Calculated properties

CAS2 (#147) / HSE06 / theoretical smallest valence-to-conduction band gap at the same k-point: 6.876 eV
SrZnP (#12), on the lattice of CaZnP / HSE06 / theoretical smallest valence-to-conduction band gap at the same k-point: 1.301 eV
NaAcTe2 (P63/mmc) / MVS / theoretical smallest valence-to-conduction band gap at the same k-point: 2.570 eV
NaBeAs (#187) / HSE06 / theoretical smallest valence-to-conduction band gap at the same k-point: 1.901 eV
BaMgTe$_2$ (#63) / DD-RSH-CAM / theoretical smallest valence-to-conduction band gap at the same k-point: 2.755 eV
Ge$_4$RuP$_4$ (#1), +3% biaxial strain in the (001) plane / HSE06 / theoretical smallest valence-to-conduction band gap at the same k-point: 1.793 eV / total energy per atom referenced to zero strain: 22.55 meV atom⁻¹ / direction-averaged in-plane stress σ$_{ip}$ (positive for tension): 6.396 GPa
Ba$_2$NF (#166), at 4 GPa / HSE06 / theoretical smallest valence-to-conduction band gap at the same k-point: 1.747 eV
LiCuGa$_2$Se$_4$ (#121), on the lattice of LiCuAl2Se4 / WC / theoretical smallest valence-to-conduction band gap at the same k-point: 0.521 eV
KInS$_2$ (#119) / DSH / theoretical smallest valence-to-conduction band gap at the same k-point: 3.527 eV
CaYAgSSe$_2$ (#63) / HSE06 / theoretical smallest valence-to-conduction band gap at the same k-point: 2.651 eV
MgZnO$_2$ (#156), +4.5% uniaxial strain along [0001], other dimensions held / HSE06 / theoretical smallest valence-to-conduction band gap at the same k-point: 3.311 eV [measured: MgZnO2 (alloy, P63mc): band gap 4.5 eV (film)]
Rb$_4$ClBr$_3$ (#221), +2.4% uniaxial strain along [110] / BEEF-vdW / theoretical smallest valence-to-conduction band gap at the same k-point: 4.281 eV
Sc$_4$YN$_5$ (#71) / HSE06 / theoretical smallest valence-to-conduction band gap at the same k-point: 1.496 eV
Cu$_2$CdTiS$_2$Te$_2$ (#42), at 2 GPa / AM05 (remark: doubtful: the gap is so narrow that the bands may be crossed or inverted) / theoretical smallest valence-to-conduction band gap at the same k-point: 0.409 eV
Ga$_3$Al$_2$AsSb$_4$ (#44), +1.5% uniaxial strain along [010] / HSE06 / theoretical smallest valence-to-conduction band gap at the same k-point: 0.895 eV / total energy per atom referenced to zero strain: 1.764 meV atom⁻¹ / uniaxial stress (+ tensile, − compressive): 1.344 GPa
HgGaAlS$_3$Se (#1), -2% biaxial strain in the (010) plane / r2SCAN / theoretical smallest valence-to-conduction band gap at the same k-point: 1.961 eV
Cs2ScInTe4 (C2) / mBEEF / theoretical smallest valence-to-conduction band gap at the same k-point: 2.400 eV
Sc$_2$InAlN$_4$ (#99), +0.75% biaxial strain in the (001) plane / TPSSh / theoretical smallest valence-to-conduction band gap at the same k-point: 1.148 eV
CaAgSeCl (R-3m), +3% biaxial strain in the (0001) plane / revPBE0 / theoretical smallest valence-to-conduction band gap at the same k-point: 3.346 eV
Li$_3$AlGa$_2$O$_6$ (#162) / evGW0@PBEsol / theoretical smallest valence-to-conduction band gap at the same k-point: 7.316 eV
W$_4$S$_3$Se$_5$ (#156), +2.4% biaxial strain in the (0001) plane / HSE06+D3(BJ) / theoretical smallest valence-to-conduction band gap at the same k-point: 0.797 eV
SrPbCdO$_2$Br$_2$ (#8) / HSE06 / theoretical smallest valence-to-conduction band gap at the same k-point: 3.903 eV
KNbTe2 (P63/mmc) / DD-r2SCANH / theoretical smallest valence-to-conduction band gap at the same k-point: 1.168 eV
PbCd$_3$Se$_3$Te (#25), -1.5% biaxial strain in the (010) plane / r2SCAN+rVV10 / theoretical smallest valence-to-conduction band gap at the same k-point: 1.948 eV
lanthanum lutetium oxide (#62) / HSE06 / theoretical smallest valence-to-conduction band gap at the same k-point: 6.366 eV [measured: optical gap 5.6 eV (perovskite)]
Nb2O5 (C2/m) / HSE06 / theoretical smallest valence-to-conduction band gap at the same k-point: 4.148 eV [measured: Nb2O5 (orthorhombic, Pbam): band gap 3.5 eV]
Si$_6$CSn$_2$Ge$_3$ (#5), +1.6% biaxial strain in the (001) plane, other dimensions held / r2SCAN (remark: doubtful: the gap is so narrow that the bands may be crossed or inverted) / theoretical smallest valence-to-conduction band gap at the same k-point: 0.052 eV
Cs$_2$AuCl (#166) / vdW-DF2 / theoretical smallest valence-to-conduction band gap at the same k-point: 3.135 eV
Mg$_2$HgZnTe$_4$ (#25) / r2SCAN+D3(BJ) / theoretical smallest valence-to-conduction band gap at the same k-point: 1.464 eV
InAl$_3$P$_3$As (#25) / HSE06 / theoretical smallest valence-to-conduction band gap at the same k-point: 2.285 eV
AuIrS$_2$ (#166), +2% uniaxial strain along [0001], other dimensions held / HSE06 / theoretical smallest valence-to-conduction band gap at the same k-point: 2.491 eV / total energy per atom referenced to zero strain: 7.546 meV atom⁻¹ / uniaxial stress (+ tensile, − compressive): 6.210 GPa
Al$_3$As$_2$Sb (#44), +4.5% biaxial strain in the (010) plane, other dimensions held / r2SCAN / theoretical smallest valence-to-conduction band gap at the same k-point: 1.300 eV